Crystal; Space group; Method; Remark; Calculated band gap [eV]; observed
Au2SrO4; I41/a; r2SCAN0; -; 4.4; -
ZnLi2GeTe4; I-4; HSE06+D3; -; 1.7; -
BeSiP2; I-42d; hybrid DFT (HSE06); -; 1.9; -
K2SiAs2; Ibam; hybrid DFT (HSE06); -; 1.7; -
NiBi2O6; P-31m; r2SCAN+U; -; 0.3; -
La2N2S; C2/c; hybrid DFT (HSE06); -; 1.2; -
Ho5SiSe5; C2/m; DFT (r2SCAN); 4f levels left out; 0.0; -
NbMg2N3; P21/c; hybrid DFT (HSE06); -; 2.3; -
BiAgP2Se6; R-3; hybrid DFT (HSE06); -; 2.0; band gap 1.44 eV (single crystal, optical transmission)
WLaBa2O6; P4/mnc; hybrid DFT (HSE06); -; 0.6; -
pyroxene-type GaBiO3; -; DFT (r2SCAN); -; 2.4; -
GaHg2CuTe4; I-42m; r2SCAN+rVV10; -; 0.1; -
NiVO3; P-1; r2SCAN+U; -; 1.2; -
IrSbSe4; C2/m; r2SCAN+rVV10; -; 0.6; -
ScBiTe3; R3m; hybrid DFT (HSE06); -; 1.5; -
Li2GeS3; Cmc21; hybrid DFT (HSE06); -; 3.5; -
CaMn4Al8; I4/mmm; DFT (r2SCAN); -; 0.0; -
RuNbSb half-Heusler; -; hybrid DFT (HSE06); -; 1.0; -
AsPO5; P41212; hybrid DFT (HSE06); -; 4.7; -
Cu3GeSe4; I-42m; DFT (r2SCAN); -; 0.0; -
GaMnCuSe3; Cm; hybrid DFT (HSE06); -; 1.4; -
ZnLiKO2; C2/m; DFT (r2SCAN); -; 2.9; -
InZnSbSe; R3m; TASK; -; 0.5; -
TbHI2; R3m; DD-r2SCANH; 4f levels left out; 4.5; -